DFT results

GGA-PBEsol gives the cadmium telluride CdTe (+1% uniaxial strain along [111]) (remark: without LO-TO splitting) a highest zone-center phonon of 141 cm⁻¹. Experimentally, unstrained CdTe (F-43m) has a highest zone-centre phonon of 141 cm⁻¹ (Raman scattering).
PET-OMAD-S (machine-learned potential) gives In₂AlBSb₄ (Cm) (remark: without LO-TO splitting) a highest zone-center phonon of 473 cm⁻¹.